First-principles data

When the orthorhombic TaWMo(100) surface (Fmm2) (film thickness 6.4 Å) is calculated with DFT-PBE, the density of states N(E) averaged over approximately EF ± 0.2 eV is 1.331 states/eV per atom.
When In2Ga3AlAs6 (C2) is calculated with HSE06@PBE, the computed bandgap is 0.78 eV.
When the monoclinic ordered CoGe0.5Si0.5(001) surface (P21) (film thickness 8.9 Å) is calculated with DFT-PBE, the work function is 4.37 eV.
When the (010) surface of alpha-HGaO2 (Pnma) (4.5 Å film) is calculated with DFT (LDA), the computed bandgap is 2.64 eV. In experiments on HGaO2 (Pnma), the band gap is 4.9 eV (nanostructure, UV-vis absorption).
We ran HSE06@PBE on tetragonal Li4PH (I41/a) and found that its computed Eg (direct) is 2.419 eV.
When Ti3VO8 (C222) is calculated with DFT (LDA) (remark: doubtful: it includes the strain energy of another functional's geometry), the E_form is -3.18 eV atom⁻¹.
When tetragonal GePb2 (I-4m2) is calculated with DFT-r2SCAN, the density of states N(E) averaged over approximately EF ± 0.2 eV is 0.286 states/eV per atom.
When Si6CGe5 (Cm) is calculated with DFT-PBE, the density of states N(E) averaged over approximately EF ± 0.4 eV is 0.093 states/eV per atom.